How well do first-principles methods describe Sr3CuPtO6 (C2/c)?

Volume
- calculated, PBEsol: 13.58 Å³/atom
- calculated, r²SCAN: 13.83 Å³/atom
- calculated, PET-OMat-S (machine-learned potential): 14.32 Å³/atom
- experiment: 13.80 Å³/atom (293 K, diffraction)
- experiment: 13.75 Å³/atom (diffraction)